Simulation summary

Compound, Space group, System, observed, Theory, Remark, Result
orthorhombic Bi₂Ag₃Au₃, "Pmm2, no. 25", -, -, PBE, -, density of states within about 0.2 eV of the Fermi level 0.348 states/eV per atom
trigonal ordered Hg₀.₅Zn₀.₅S, "P3m1, no. 156", +1.6% isotropic strain within the (0001) plane, -, LDA, -, volume 22 Å³ per atom
monoclinic NiPtGeSi, "P2₁/m, no. 11", [100] axis strained uniaxially by +1%, -, MACE-MPA-0 (machine-learned potential), -, volume 15 Å³ per atom
trigonal Ga₆N₃P₂As, "P3m1, no. 156", +1.2% isotropic strain within the (0001) plane, -, r²SCAN, -, lattice constant a 3.586 Å; lattice constant c 17.51 Å; density 5.086 g/cm³; mean distance to the nearest neighbour 2.095 Å; shortest distance from As to its first shell of neighbours 2.340 Å; longest distance from As to its first shell of neighbours 2.458 Å
HfSnO4, Cmmm, at 2.5 GPa, -, PBE0@PBE, -, computed band gap 5.0 eV
PCoO3, P4mm, at 5 GPa, -, PBE, -, volume 10 Å³ per atom
rhombohedral Pd₃Li₂SSe₈, "R-3m, no. 166", -, -, r²SCAN, doubtful: it includes the strain energy of another functional's geometry, formation energy -0.4 eV per atom
rhombohedral GaSc₃O₆, "R3, no. 146", keeping the In₃GaO₆ lattice, -, LDA, -, mean distance to the nearest neighbour 2.043 Å; mean distance from the Sc site to its 6 nearest neighbours 2.148 Å
rhombohedral InCdGaO₄, "R3m, no. 160", under 7.5 GPa pressure, -, HSEsol, -, computed band gap 2.3 eV
monoclinic ordered Si₀.₁₂₅Ge₀.₈₇₅, "Cm, no. 8", -, -, PBE, -, density of states within about 0.2 eV of the Fermi level 0.025 states/eV per atom
cubic Al₄CuMgO₈, "F-43m, no. 216", -, -, PBEsol, -, largest spin moment on one atom 0.609 μB
B2 NiAl, Pm-3m, -1% uniaxial strain along [111], "unstrained NiAl (B2, Pm-3m): density = 5.9 g/cm³ (approximate); unstrained NiAl (Pm-3m): a = 2.887 Å (298 K)", PBEsol, -, lattice constant a 2.857 Å; density 6.101 g/cm³; mean distance to the nearest neighbour 2.454 Å; shortest distance from Ni to its first shell of neighbours 2.454 Å; longest distance from Ni to its first shell of neighbours 2.481 Å; mean transverse strain 0.204 %
MgZnSi2N4, P21, +0.8% uniaxial strain along [100], -, PET-OMAD-S+D3(BJ) (machine-learned potential), -, volume 10 Å³ per atom
bcc Fe, -, [001] axis strained uniaxially by -1.2%, "unstrained Fe (bcc, Im-3m): saturation moment per atom = 2.2 μB", LDA, -, net magnetic moment 2.1 μB per atom
rhombohedral Zn₂Cd₃S₃Se₂, "R3m, no. 160", "-4.5% [1-100] uniaxial strain, lateral dimensions fixed", -, Stillinger-Weber (force field), -, "energy relative to the unstrained cell 18.45 meV/atom; uniaxial stress, positive in tension -5.487 GPa"
NaTiNBr, R3m, -, -, PET-OMat-S (machine-learned potential), -, bulk modulus 67 GPa
α-Ge₃N₄, -, -1.6% isotropic strain within the (0001) plane, "unstrained Ge3N4 (P31c): a = 8.202, c = 5.941 Å (powder); unstrained Ge3N4 (α, P31c): density = 5.25 g/cm³", PBE, -, lattice constant a 8.164 Å; lattice constant c 6.062 Å; density 5.200 g/cm³; mean distance to the nearest neighbour 1.839 Å; shortest distance from N to its first shell of neighbours 1.831 Å; longest distance from N to its first shell of neighbours 1.860 Å
tetragonal Ti₂Sc₃N₃O₄, "I-4m2, no. 119", -, -, PBEsol, -, formation energy -2.3 eV per atom
monoclinic ordered GaAs₀.₅P₀.₅, "Cm, no. 8", [001] axis strained uniaxially by +1%, -, PBEsol, -, longest distance from P to its first shell of neighbours 2.385 Å; mean transverse strain -0.161 %
SiGe, P-6m2, +1.6% uniaxial strain along [11-20], -, HSEsol, -, computed smallest direct gap 0.563 eV
Cd3HgTe4, P3m1, -0.5% biaxial strain in the (0001) plane, -, PBEsol, -, lattice constant a 4.568 Å; lattice constant c 30.22 Å; density 6.375 g/cm³; mean distance to the nearest neighbour 2.807 Å; shortest distance from Te to its first shell of neighbours 2.805 Å; longest distance from Te to its first shell of neighbours 2.821 Å
Ta2VN3, P-6m2, -, -, PET-OMat-S (machine-learned potential), -, elastic constant C44 220.0 GPa; Poisson's ratio (Hill average) 0.245; longitudinal speed of sound in a polycrystal 6.827 km/s; transverse speed of sound in a polycrystal 3.965 km/s; elastic Debye temperature 603.2 K
orthorhombic BiY₃O₄Se₂, "Amm2, no. 38", -1% isotropic strain within the (010) plane, -, revPBE, -, mean electron effective mass 0.90 electron masses
YSc2In2N5, Immm, -, -, rev-vdW-DF2, -, mean electron effective mass 0.32 electron masses
orthorhombic ordered Ge₀.₈Si₀.₂, "Imma, no. 74", +3% isotropic strain within the (001) plane, -, Tersoff (force field), -, "energy relative to the unstrained cell 17.96 meV/atom; mean in-plane stress, positive in tension 4.174 GPa"
trigonal ordered Cd₀.₅Zn₀.₅Te, "P3m1, no. 156", [11-20] axis strained uniaxially by -2%, -, PBE, -, mean transverse strain 0.577 %
orthorhombic AlIn₂P₂Sb, "Imm2, no. 44", -, -, PBEsol, -, computed band gap 0.3 eV
NiCl2, C2/m, -, -, rev-vdW-DF2, not the ground state, mean distance from the Ni site to its 6 nearest neighbours 2.387 Å
hexagonal NbTiN₂, "P-6m2, no. 187", -, -, MACE-MPA-0 (machine-learned potential), -, formation energy -1.4 eV per atom
monoclinic MoHfS₄, "Cm, no. 8", -, -, LDA, -, formation energy -1.2 eV per atom
hexagonal MoB₂, "P6₃/mmc, no. 194", [1-100] axis strained uniaxially by +1.5%, -, r²SCAN, -, mean transverse strain -0.264 %
cubic CsO₄Cl, "F-43m, no. 216", "+1% [110] uniaxial strain, lateral dimensions fixed", -, HSE06@PBE, -, computed band gap 7.2 eV